MgY3N (Pm-3m); HSE06; cell volume per atom 23 A^3/atom
ordered GaP0.5As0.5 (C2/m, monoclinic); GGA-PBEsol; cell volume per atom 22 A^3/atom
β-NaS; r²SCAN; cell volume per atom 22 A^3/atom [observed: NaS (R-3m): volume = 26.23 Å³/atom (diffraction)]
ordered Ge0.2Si0.8 (I-4m2, tetragonal); SCAN; cell volume per atom 21 A^3/atom